Simulation summary

* CdSnO2 in P4/nmm: r2SCAN+D3(BJ) density 6.868 g/cm³, mean distance to the nearest neighbour 2.223 Å, lattice constant a 4.011 Å, lattice constant c 7.910 Å, mean distance from the Cd site to its 4 nearest neighbours 2.207 Å
* SnGeSi2O8 in Pm, (001) plane strained biaxially by -1%: DFT (PBEsol) lattice constant a 4.319 Å, lattice constant b 2.841 Å, lattice constant c 8.989 Å, density 5.652 g/cm³, mean distance to the nearest neighbour 1.833 Å, shortest distance from O to its first shell of neighbours 1.784 Å
* Cd2HgSSe2 in I-4m2: DFT (PBE) (remark: without LO-TO splitting) highest zone-center phonon frequency 237 cm-1
* paratellurite (TeO2), (001) plane strained biaxially by +1.6%: PET-OMat-S (machine-learned potential) energy relative to the unstrained cell 1.618 meV/atom, mean in-plane stress, positive in tension 0.956 GPa
* KNbO3 in Pm: DFT (PBEsol) calculated smallest direct gap 2.767 eV
* KPd2O3 in R-3m: revTPSS (remark: doubtful: it includes the strain energy of another functional's geometry) formation energy -0.8 eV/atom
* Zr2HfTaGe4 in Pmmm, -1% biaxial strain in the (010) plane: PET-OMAD-S (machine-learned potential) volume 18 Å³/atom
* Ru3Ga4 in C2/m, (100) plane strained biaxially by -1%: revPBE density of states within about 0.2 eV of the Fermi level 0.746 states/eV per atom
* Rb2PbSnIBr5 in Pmmm: DFT (PBEsol) mean electron effective mass 0.13 m_e
* Ga2InN3 in R3, +1.6% uniaxial strain parallel to [0001]: GFN1-xTB (tight binding) volume 14 Å³/atom
* Mo2SSe2Te in P3m1, (0001) plane strained biaxially by -0.8%: PBE+D3(BJ) lattice constant a 3.270 Å, lattice constant c 12.86 Å, density 7.105 g/cm³, mean distance to the nearest neighbour 2.517 Å, shortest distance from Mo to its first shell of neighbours 2.419 Å, longest distance from Mo to its first shell of neighbours 2.696 Å
* ordered W0.5Mo0.5O3 in P4/nmm, at 10 GPa: DFT (PBE) (remark: doubtful: the gap is so narrow that the bands may be inverted) hole mass (harmonic mean over directions) 1.538 m_e
* Pb2ZnS2Te in I4mm, cell parameters taken from Pb2SnS2Te: DFT (PBE) mean distance to the nearest neighbour 2.711 Å, mean distance from the Zn site to its first shell of neighbours 2.277 Å
* Ba2TiSnO6 in Amm2: DFT (PBE) (remark: doubtful: it includes the strain energy of another functional's geometry) formation energy -2.7 eV/atom
* As2V2O7 in P21/c: PBE+U lattice constant a 4.901 Å, lattice constant b 10.64 Å, lattice constant c 5.494 Å, β of the conventional cell 95.90 °
* Mn2NiZnAl4 in Pmmm: SevenNet-0 (machine-learned potential) (remark: without LO-TO splitting) highest zone-center phonon frequency 381 cm-1
* defect chalcopyrite CdAl2Te4, +1% uniaxial strain parallel to [100]: MACE-MPA-0 (machine-learned potential) energy relative to the unstrained cell 0.287 meV/atom, uniaxial stress, positive in tension 0.269 GPa
* ordered Mg0.125Zn0.875O in P3m1, (0001) plane strained biaxially by -3%: GLLB-SC calculated band gap 2.5 eV
* Ru2N in R-3m: rSCAN density of states within about 0.2 eV of the Fermi level 1.045 states/eV per atom, mean Fermi velocity 4.373 10⁵ m/s
* In2GaYN4 in Cm: PET-OMat-S (machine-learned potential) shear modulus (Hill average) 49.01 GPa, Young's modulus (Hill average) 129.3 GPa
* rock-salt GeS, at 10 GPa: DFT (LDA) (remark: without LO-TO splitting) highest zone-center phonon frequency 33 cm-1
* tetragonal HfO2, at 9 GPa: DFT (LDA) change in volume -3.595 %
* Pb2Se2VO8Cl in P21, at 6 GPa: PET-OMat-S (machine-learned potential) volume 15 Å³/atom; vs lab value: Pb2Se2VO8Cl (P21) at ambient pressure: volume = 15.75 Å³/atom (293 K, diffraction)
* ScInSb2Te6, ultrathin sheet: DFT (PBE) calculated smallest direct gap 0.707 eV
* GeZrSi2O8 in I-4m2: RPBE hole mass (harmonic mean over directions) 2.049 m_e
* CaZnO2 in R3m: MACE-MPA-0 (machine-learned potential) volume 15 Å³/atom
* NbWCN in Pmm2, shear strain of +1.5% between the [001] and [010] directions: DFT (PBE) density of states within about 0.2 eV of the Fermi level 0.116 states/eV per atom, energy relative to the unstrained cell 1.634 meV/atom, shear stress 3.155 GPa
* ReSTe in F-43m: AM05 bulk modulus 77 GPa
* fcc Ca: DFT (PBEsol) bulk modulus 18 GPa; vs lab value: bulk modulus = 17 GPa (fcc)
* PbSi4C5 in R3m, (0001) plane strained biaxially by -1.2%: GFN1-xTB (tight binding) hole mass (harmonic mean over directions) 1.511 m_e, energy relative to the unstrained cell 4.924 meV/atom, mean in-plane stress, positive in tension -5.436 GPa
* Li3Fe3NbO8 in R-3m: DFT (PBE) formation energy -1.8 eV/atom
* ordered Cd0.5Zn0.5Te in P3m1: PET-MAD-S 1.6 (machine-learned potential) lowest optical phonon at the zone centre (negative if imaginary) 32.43 cm⁻¹